1. aluminium: PBE+D3(BJ) θD^el 469.9 K [observed: Debye temperature 408 K (single crystal, from elastic constants, from literature single-crystal elastic constants)]
2. Mg3SSeTe (Imm2, no. 44): GGA-PBE θD^el 250.4 K
3. nickel monoaluminide (R-3m, no. 166), started as CuPt type: GGA-PBE θD^el 470.3 K
4. PtVSi (F-43m): GGA-PBEsol θD^el 288.8 K
5. TiNbCN (P4/mmm, no. 123): rev-vdW-DF2 θD^el 818.2 K
6. PbInO3 (Pm-3m, no. 221): MACE-MPA-0 (machine-learned potential) θD^el 284.3 K
7. VNiSi (F-43m), on the lattice of TaNiSi: GGA-PBE θD^el 450.1 K
8. Al4P3As (Amm2): GFN1-xTB (tight binding) θD^el 437.0 K
9. hexagonal barium dichloride: PET-OMAD-S+D3(BJ) (machine-learned potential) θD^el 221.5 K
10. Ca6PSbCl6 (P4/mmm, no. 123): GGA-PBE θD^el 329.2 K
11. B2NP (Cm): MACE-MPA-0 (machine-learned potential) θD^el 927.6 K
12. LaSc3N4 (Cmmm, no. 65): r²SCAN θD^el 659.9 K